| Compound | Symmetry | System | Method | Remark | Result | experimental value |
|---|---|---|---|---|---|---|
| ordered ScGa0.5Al0.5O3 | Cm, #8 | - | PBE | - | E_f -2.85 eV per atom | - |
| α-cesium tin triiodide | Pm-3m, #221 | - | PBEsol | - | volume per atom 46.7 Å^3/atom | CsSnI3 (Pnma): volume = 43.59 Å³/atom (300 K, diffraction) |
| NiCo2Al2 | P3m1, #156 | - | MACE-MPA-0 (machine-learned potential) | - | E_f -0.22 eV per atom | - |
| altaite (lead(II) telluride) | - | under biaxial strain of +2.4% in the (111) plane, other dimensions fixed | GW (G0W0@PBE) | - | calculated E_g (direct) 0.992 eV | unstrained PbTe (rocksalt, Fm-3m): smallest direct gap = 0.32 eV (300 K, direct) |
| CsCl-type HfRu | - | - | PBEsol | - | N(E) within ~0.2 eV of E_F 0.215 states/eV per atom; Fermi velocity averaged over the Fermi surface 6.700 10⁵ m/s; Drude plasma energy ħω_p averaged over directions 4.493 eV; direction-averaged ρλ 20.04 10⁻¹⁶ Ω m² | - |
| CSi2 | C2/m, #12 | - | GFN1-xTB (tight binding) | - | volume per atom 14.4 Å^3/atom | - |
| AgCu5Sn2 | Pm, #6 | uniaxial strain ε = +0.8% along [001] | LDA | - | calculated electronic band gap 0.00 eV | - |
| GaAl3P4 | Cc | - | PBEsol | - | volume per atom 20.4 Å^3/atom | - |
| NbW2MoSe8 | Imm2, #44 | under an applied pressure of 4.5 GPa | PBE+D3(BJ) | - | volume per atom 18.7 Å^3/atom | - |
| K2PbCuCl6 | Fm-3m, #225 | keeping the K2PbCuBr6 lattice | BLYP | - | calculated electronic band gap 0.00 eV | - |
| Ti5V2C2N5 | R3m, #160 | - | PET-OMAD-S (machine-learned potential) | - | elastic modulus C44 195.3 GPa; Poisson's ratio (Voigt–Reuss–Hill average) 0.247; polycrystalline longitudinal sound velocity 9.408 km/s; polycrystalline transverse sound velocity 5.450 km/s; Debye temperature (elastic) 860.2 K | - |
| Ga5AlN6 | P3m1, #156 | +1.2% biaxial strain parallel to (0001) | HSE06@PBE | - | calculated electronic band gap 3.36 eV | - |
| ordered Ga0.5In0.5As0.5Sb0.5 | R3m, #160 | uniaxial strain ε = +4.5% along [0001] | vdW-DF-cx | without LO-TO splitting | highest Γ-point phonon frequency 220 cm⁻¹ | - |
| ordered Sn0.5Ge0.5 | P3m1, #156 | - | GFN1-xTB (tight binding) | - | volume per atom 28.6 Å^3/atom | - |
| zinc-blende GaP | F-43m | - | LDA | - | static dielectric constant 12.5 | static permittivity = 11.1 (cubic) |
| Ba2La2CuO6 | I4/mmm, #139 | - | PBEsol | - | density 6.436 g/cm³; mean nearest-neighbour (NN) spacing 2.235 Å; unit-cell edge length a 3.737 Å; lattice parameter c 26.32 Å; ⟨d⟩ from the Cu site to its 4 NNs 1.868 Å | - |
| AuZn2Ga2 | Ccc2, #37 | -0.5% biaxial strain parallel to (010) | PBE+D3 | doubtful: the k-mesh, or the interpolation on it, may be too coarse | N(E) within ~0.2 eV of E_F 0.304 states/eV per atom | - |
| ScBP2 | P-3m1, #164 | - | LDA | - | N(E) within ~0.2 eV of E_F 0.470 states/eV per atom | - |
| Hf2Zr3Se10 | C2/m | - | PBE | - | unit-cell edge length a 12.64 Å; b-axis length 5.003 Å; lattice parameter c 12.01 Å; density 7.052 g/cm³; mean nearest-neighbour (NN) spacing 2.689 Å; β (conventional cell) 118.3 degrees | - |
| ordered Zr2Al0.5In0.5N | P-6m2, #187 | keeping the Ti4AlInN2 lattice | r2SCAN | - | N(E) within ~0.2 eV of E_F 0.321 states/eV per atom | - |
| Ni3Cu | Cmmm, #65 | - | LDA | - | volume per atom 10.3 Å^3/atom | - |
| ReGa3 | P4_2/mnm, #136 | - | PET-OMat-S (machine-learned potential) | - | E_f -0.09 eV per atom | - |
| Sr4PtO6 | R-3c, #167 | [1-100] axis strained by +2%, remaining dimensions unchanged | PBEsol | doubtful | orientationally averaged effective hole mass (harmonic average) 1.455 m0 | - |
| In5GaP6 | P3m1, #156 | - | GFN1-xTB (tight binding) | - | elastic modulus C44 21.79 GPa | - |
| CrTaTe4 | P2/m | spins alternating (100) planes | HSE06 | - | net magnetization 0.00 μ_B/atom | - |
| W3Mn3Pt2 | P-6m2 | -1.5% biaxial strain in the (11-20) plane | PET-OMat-S (machine-learned potential) | - | volume per atom 13.8 Å^3/atom | - |
| Cd5HgSe6 | Cm, #8 | uniaxial strain ε = -1.2% along [100] | PBEsol | - | volume per atom 28.3 Å^3/atom | - |
| MnI2 | - | sheet, on the lattice of MgI2 | PBEsol | without LO-TO splitting | highest Γ-point phonon frequency 184 cm⁻¹ | - |
| CuPt-ordered In0.5Ga0.5Sb | - | - | PBEsol | without LO-TO splitting | highest Γ-point phonon frequency 207 cm⁻¹ | - |
| rocksalt magnesium selenide | - | - | GW (G0W0@PBEsol) | - | calculated electronic band gap 3.00 eV | MgSe (zinc blende, F-43m): band gap = 4.05 eV (300 K) |
| ordered InP0.5As0.25Sb0.25 | P-4m2, #115 | +1.5% biaxial strain parallel to (001) | PBEsol | - | lattice strain Δd/d_0 of the (001) planes -1.688 % | - |
| BaMnAsCl | Cm | +2.4% biaxial strain in the (001) plane | rev-vdW-DF2 | - | net magnetization 0.00 μ_B/atom | - |